{"compound": "Bi4S2TeSeCl4", "space_group": "Cm", "method": "HSE06+D3", "lattice constant a [angstrom]": 26.18, "b [angstrom]": 4.098, "unit-cell parameter c [angstrom]": 7.094, "theoretical density [g/cc]": 5.660, "nearest-neighbor distance averaged over all atoms [angstrom]": 2.824, "β (conventional cell) [°]": 105.7}
{"compound": "LiS", "space_group": "P63/mmc", "system": "(0001) biaxial strain, ε = +4.5%", "method": "HSE06", "lattice constant a [angstrom]": 4.141, "unit-cell parameter c [angstrom]": 9.528, "theoretical density [g/cc]": 1.831, "nearest-neighbor distance averaged over all atoms [angstrom]": 2.398, "d_min(Li–first shell) [angstrom]": 2.616, "longest Li–neighbour distance in the first coordination sphere [angstrom]": 2.731}
{"compound": "Zn10Au3AgMg2", "space_group": "Cm", "method": "r2SCAN", "lattice constant a [angstrom]": 10.40, "b [angstrom]": 8.599, "unit-cell parameter c [angstrom]": 5.952, "theoretical density [g/cc]": 9.105, "nearest-neighbor distance averaged over all atoms [angstrom]": 2.639, "β (conventional cell) [°]": 106.2}
{"compound": "ScBiSn2Se2S3", "space_group": "Cm", "system": "(001) biaxial strain, ε = +2.4%", "method": "HSE06", "lattice constant a [angstrom]": 13.25, "b [angstrom]": 5.859, "unit-cell parameter c [angstrom]": 9.425, "theoretical density [g/cc]": 4.890, "nearest-neighbor distance averaged over all atoms [angstrom]": 2.607, "d_min(Sc–first shell) [angstrom]": 2.510}
{"compound": "HfIn3Sc3Se8", "space_group": "R-3m", "method": "PBEsol", "lattice constant a [angstrom]": 7.619, "unit-cell parameter c [angstrom]": 22.55, "theoretical density [g/cc]": 5.665, "nearest-neighbor distance averaged over all atoms [angstrom]": 2.765}
{"compound": "AgCu2AsSe3S", "space_group": "Cm", "method": "r2SCAN", "lattice constant a [angstrom]": 8.107, "b [angstrom]": 8.110, "unit-cell parameter c [angstrom]": 6.653, "theoretical density [g/cc]": 5.492, "nearest-neighbor distance averaged over all atoms [angstrom]": 2.348, "β (conventional cell) [°]": 126.8}
{"compound": "Rb3AlF6", "space_group": "I4/m", "method": "HSE06", "lattice constant a [angstrom]": 6.263, "unit-cell parameter c [angstrom]": 9.041, "theoretical density [g/cc]": 3.722, "nearest-neighbor distance averaged over all atoms [angstrom]": 2.124}
{"compound": "In6AlP3As4", "space_group": "R3m", "system": "at 3 GPa", "method": "r2SCAN", "lattice constant a [angstrom]": 3.849, "unit-cell parameter c [angstrom]": 67.34, "theoretical density [g/cc]": 6.391, "nearest-neighbor distance averaged over all atoms [angstrom]": 2.715, "d_min(As–first shell) [angstrom]": 2.772, "longest As–neighbour distance in the first coordination sphere [angstrom]": 2.812}
{"compound": "Cr4TiSe8", "space_group": "P-3m1", "method": "PBEsol", "lattice constant a [angstrom]": 7.061, "unit-cell parameter c [angstrom]": 5.681, "theoretical density [g/cc]": 6.009, "nearest-neighbor distance averaged over all atoms [angstrom]": 2.487}
{"compound": "α-oxygen (O)", "system": "pressure: 1.5 GPa", "method": "HSE06+D3", "lattice constant a [angstrom]": 5.684, "b [angstrom]": 3.203, "unit-cell parameter c [angstrom]": 4.083, "theoretical density [g/cc]": 1.701, "nearest-neighbor distance averaged over all atoms [angstrom]": 1.208, "d_min(O–first shell) [angstrom]": 1.208, "expt.": "O2 (α, C2/m) at ambient pressure: density = 1538 kg/m³"}
{"compound": "Y6C2N", "space_group": "C2/m", "system": "(010) biaxial strain, ε = -1.5%", "method": "r2SCAN", "lattice constant a [angstrom]": 15.63, "b [angstrom]": 3.612, "unit-cell parameter c [angstrom]": 7.200, "theoretical density [g/cc]": 4.833, "nearest-neighbor distance averaged over all atoms [angstrom]": 2.432, "d_min(Y–first shell) [angstrom]": 2.409}
{"compound": "Cu2Ag2O3", "space_group": "I41/amd", "method": "r2SCAN", "lattice constant a [angstrom]": 5.886, "unit-cell parameter c [angstrom]": 10.72, "theoretical density [g/cc]": 6.993, "nearest-neighbor distance averaged over all atoms [angstrom]": 1.969, "expt.": "a = 5.898, c = 10.714 Å (single crystal, single-crystal X-ray diffraction)"}
{"compound": "ZnAs2F12", "space_group": "P-1", "system": "pressure: 3 GPa", "method": "r²SCAN+D3(BJ)", "lattice constant a [angstrom]": 4.682, "b [angstrom]": 5.122, "unit-cell parameter c [angstrom]": 8.073, "theoretical density [g/cc]": 4.486, "nearest-neighbor distance averaged over all atoms [angstrom]": 1.759, "d_min(F–first shell) [angstrom]": 1.689}
{"compound": "VCsAs2O7", "space_group": "C2", "system": "(010) biaxial strain, ε = +1.5%", "method": "r2SCAN", "lattice constant a [angstrom]": 7.704, "b [angstrom]": 8.470, "unit-cell parameter c [angstrom]": 6.397, "theoretical density [g/cc]": 3.546, "nearest-neighbor distance averaged over all atoms [angstrom]": 1.848, "d_min(V–first shell) [angstrom]": 1.994}
{"compound": "Ga4In3P5As2", "space_group": "R3m", "method": "r2SCAN", "lattice constant a [angstrom]": 4.031, "unit-cell parameter c [angstrom]": 69.49, "theoretical density [g/cc]": 4.728, "nearest-neighbor distance averaged over all atoms [angstrom]": 2.423, "d_min(P–first shell) [angstrom]": 2.351, "longest P–neighbour distance in the first coordination sphere [angstrom]": 2.556}
{"compound": "Hg4Mg2SSe5", "space_group": "P3m1", "method": "r2SCAN", "lattice constant a [angstrom]": 4.296, "unit-cell parameter c [angstrom]": 20.98, "theoretical density [g/cc]": 6.331, "nearest-neighbor distance averaged over all atoms [angstrom]": 2.602, "d_min(Se–first shell) [angstrom]": 2.574, "longest Se–neighbour distance in the first coordination sphere [angstrom]": 2.690}